First-principles data

vdW-DF-C09 gives VZrCN (space group No. 129) (constrained to the VTiCN lattice) a calculated band gap of 0.00 eV. GGA-PBEsol predicts that AgSc2AsSe2 (space group No. 119) has an elastic constant C13 of 52.26 GPa, an elastic constant C33 of 54.89 GPa, an elastic constant C44 of 7.24 GPa, a Poisson's ratio (Hill average) of 0.444, a longitudinal speed of sound in a polycrystal of 3.812 km/s and a transverse speed of sound in a polycrystal of 1.211 km/s. DD-RSH-CAM predicts that Na2CdGeSe4 (space group I-42m) has a calculated band gap of 2.65 eV. As measured, PbO (P4/nmm) has a smallest direct gap of 2.84 eV (300 K, optical absorption). HSE gives PbO (lead monoxide) (space group No. 198) a calculated smallest direct gap of 3.333 eV. GGA-PBEsol gives Y2In2AlN5 (space group R-3m) an elastic constant C13 of 97.74 GPa, an elastic constant C33 of 347.3 GPa, an elastic constant C44 of 88.66 GPa, a Poisson's ratio (Hill average) of 0.289, a longitudinal speed of sound in a polycrystal of 6.698 km/s and a transverse speed of sound in a polycrystal of 3.648 km/s. r²SCAN predicts that HfTiAsP (space group No. 186) has a density of 7.880 g/cm³, a mean distance to the nearest neighbour of 2.531 Å, a lattice constant a of 3.641 Å, a lattice constant c of 12.19 Å and a mean distance from the Ti site to its 6 nearest neighbours of 2.557 Å. GGA-PBEsol gives CaPbHf2O6 (space group No. 44) ((100) biaxial strain, ε∥ = +3%, ε⊥ = 0) (remark: without LO-TO splitting) a highest zone-center phonon of 738 cm⁻¹. r2SCAN+D3(BJ)-ATM gives Pt3CuAl2 (space group No. 156) ((0001) biaxial strain, ε∥ = +3.6%, ε⊥ = 0) a density of states within about 0.2 eV of the Fermi level of 0.476 states/eV per atom, an energy relative to the unstrained cell of 40.84 meV/atom and a mean in-plane stress, positive in tension of 11.23 GPa. PBEsol on HSE06 bands + spin-orbit coupling predicts that NbN (space group I41md) (+1.2% biaxial strain in the (001) plane) has a hole mobility at 300 K (mean over directions) of 3626 cm²/(V s), a hole mobility at 300 K (in the strained plane, on average) of 4385 cm²/(V s) and a hole mobility at 300 K (normal to the strained plane) of 2106 cm²/(V s). PBEsol on HSE06 bands + spin-orbit coupling gives gamma-triphosphorus pentanitride ([100] axis strained uniaxially by -3%) a hole mobility at 300 K (along the stress) of 20.62 cm²/(V s). r2SCAN+D3(BJ) gives CaPdF6 (space group No. 225) a lowest optical phonon at the zone centre (negative if imaginary) of -56.75 cm⁻¹, a mean electronic relative permittivity of 2.256, a long-wavelength refractive index (mean over directions) of 1.502 and a birefringence (extraordinary less ordinary index) of 0.000. GGA-PBEsol predicts that Cs2TeCl4Br2 (space group No. 139) has an electron effective mass of 0.52 electron masses.